Computed values

With r2SCAN+D3(BJ), we obtain for lithium oxide in Pn3̄m, #224 a mean atomic volume of 12 A^3/atom. Experimentally, Li2O (Fm-3m) has a volume of 8.23 Å³/atom (diffraction).

Calculations on BiS2 in C2/m (+2% biaxial strain in the (001) plane) with PBE+D3 yield a computed minimum vertical band gap of 1.138 eV.

Calculations on In₂PdLa in Cmmm, #65 with DFT (PBEsol) yield a mass per unit volume of 8.184 g/cm^3, an avg. NN distance r_NN of 2.840 Å, a unit-cell parameter a of 4.577 Å, a b of 21.25 Å, a unit-cell edge length c of 3.964 Å and a mean distance between the palladium site and the 6 closest atoms of 2.875 Å.

Calculations on wurtzite tin carbide with WC yield a computed energy band gap of 0.9 eV.

With DFT (PBE), we obtain for AgAu₄ in C2/m, #12 (remark: doubtful: it includes the strain energy of another functional's geometry) an enthalpy of formation of 0.0 eV/atom.

With DFT (PBE), we obtain for CeBaO₂F₂ in R3m, #160 a mean atomic volume of 17 A^3/atom.

With rev-vdW-DF2, we obtain for V₂SnPtSe₈ in P3m1, #156 a density of electronic states g(E) within roughly 0.4 eV on either side of the Fermi level of 0.510 states/eV per atom, a spin polarisation in the vicinity of the Fermi level of 66.43 % and a largest local magnetic moment (spin contribution) of 1.321 Bohr magnetons.

Calculations on SnAgIn₂ in P4/mmm, #123 (on the lattice of In2CuSn) with WC yield a density of electronic states g(E) within roughly 0.2 eV on either side of the Fermi level of 0.386 states/eV per atom and a mean Fermi speed of 8.314 10⁵ m/s.

Calculations on Pd₂CoFe in I4̄m2, #119 with AM05 yield a density of electronic states g(E) within roughly 0.2 eV on either side of the Fermi level of 1.115 states/eV per atom, a mean Fermi speed of 2.543 10⁵ m/s, a spin polarisation in the vicinity of the Fermi level of -73.59 % and a largest local magnetic moment (spin contribution) of 2.970 Bohr magnetons.

Calculations on Hf₂Ca₂SiCl₅ in Immm, #71 with DFT (PBE) (remark: doubtful: it includes the strain energy of another functional's geometry) yield an enthalpy of formation of -1.5 eV/atom.

Calculations on ordered Ge₀.₂₅Sn₀.₇₅O in Cm, #8 with DFT (PBE) yield a computed minimum vertical band gap of 1.757 eV.

Calculations on MnP-type FeP in Pnma with DFT (PBEsol) yield an enthalpy of formation of -0.7 eV/atom. In experiments on FeP (Pnma), the formation enthalpy is -28 kcal/mol (298 K).

Calculations on Co₃Ru₃MoTi in P4̄m2, #115 with DFT (PBEsol) yield a mean atomic volume of 12 A^3/atom.

Calculations on ZnGeAs2 in R3m with DFT (r2SCAN) yield a density of electronic states g(E) within roughly 0.2 eV on either side of the Fermi level of 0.127 states/eV per atom and an energy difference ΔE with respect to the I4̄2d phase of 71.53 meV per atom.

Calculations on Hf4AgCu in C2/m with DFT (PBEsol) yield a density of electronic states g(E) within roughly 0.2 eV on either side of the Fermi level of 0.485 states/eV per atom.

With DFT-LDA, we obtain for Zr₂SrBaO₆ in P4/mmm, #123 (-1.5% biaxial strain in the (001) plane) a mean atomic volume of 14 A^3/atom.

Calculations on CoMgO₃ in Pm3̄m, #221 with PBE+U yield a density of electronic states g(E) within roughly 0.2 eV on either side of the Fermi level of 0.639 states/eV per atom, a spin polarisation in the vicinity of the Fermi level of -77.16 % and a largest local magnetic moment (spin contribution) of 2.077 Bohr magnetons.

With HSEsol, we obtain for titanium dioxide in Pbcn, #60 (on the lattice of GeO2) a computed minimum vertical band gap of 4.231 eV. In the lab, unstrained TiO2 (anatase, I41/amd) shows a smallest direct gap of 3.5 eV.

With DFT (PBE), we obtain for ordered W₀.₃₇₅Mo₀.₆₂₅N in P3m1, #156 (+1% biaxial strain in the (0001) plane) a unit-cell parameter a of 5.803 Å, a unit-cell edge length c of 5.659 Å, a mass per unit volume of 11.50 g/cm^3, an avg. NN distance r_NN of 2.165 Å, a min. N–1NN distance of 2.150 Å and a maximum distance from N to its first-shell neighbors of 2.259 Å.

Calculations on ordered In₀.₄Ga₀.₆Sb in I4̄m2, #119 (+2.4% biaxial strain in the (001) plane, other dimensions held) with DFT (PBEsol) (remark: doubtful) yield an elastic strain energy of 9.615 meV per atom.

With PET-OMAD-S (machine-learned potential), we obtain for HfSn₂GeSi₂N₈ in Pm, #6 (+0.8% biaxial strain in the (001) plane) an elastic strain energy of 1.272 meV per atom and a mean in-plane stress σ_∥ (positive = tensile) of 1.838 GPa.

Calculations on FeAgSi₂O₆ in C2/c, #15 with DFT (r2SCAN) yield a magnetic moment per atom of 0.0 μB/atom.

With PW91, we obtain for VMoN₂ in P4/mmm, #123 (at 20 GPa) a computed energy band gap of 0.0 eV.

Calculations on zirconium disilicide in Cmcm, #63 with WC (remark: doubtful: it includes the strain energy of another functional's geometry) yield an enthalpy of formation of -0.7 eV/atom. In the lab, it shows a formation enthalpy of -159 kJ/mol (298 K).

Calculations on ZrBa₂GeO₆ in Amm2, #38 (on the lattice of Pb2ZrGeO6) with r2SCAN+rVV10 (remark: doubtful) yield an electron effective mass m* of 0.60 m_e.

With PET-OMAD-S (machine-learned potential), we obtain for Al₂In₄N₅P in Cm, #8 a mean atomic volume of 15 A^3/atom.

With SevenNet-0 (machine-learned potential), we obtain for Sn₃AgAu₂ in R3̄c, #167 a lowest ω_opt(Γ) (< 0 if imaginary) of 12.58 cm⁻¹.

Calculations on ordered PbS₀.₇₅Se₀.₂₅ in Imma, #74 with hybrid DFT (HSE06) yield a computed energy band gap of 0.7 eV.

Calculations on YNiCu in Imma with DFT (PBE) yield an enthalpy of formation of -0.3 eV/atom.

Calculations on NiNa₂Cl₄ in I4₁/amd, #141 (spins alternating (001) planes) with DFT (PBE) (remark: doubtful: it includes the strain energy of another functional's geometry) yield a relative energy E_rel (FM-initialized state taken as zero) of 4.37 meV per Ni atom.

Calculations on ordered Mg₀.₁₂₅Hg₀.₈₇₅O in P3m1, #156 with SevenNet-0 (machine-learned potential) yield a c44 of 8.88 GPa.

With r2SCAN+rVV10, we obtain for Ni8As6BiSb in Fmm2 (+3% uniaxial strain along [001]) a density of electronic states g(E) within roughly 0.4 eV on either side of the Fermi level of 0.581 states/eV per atom.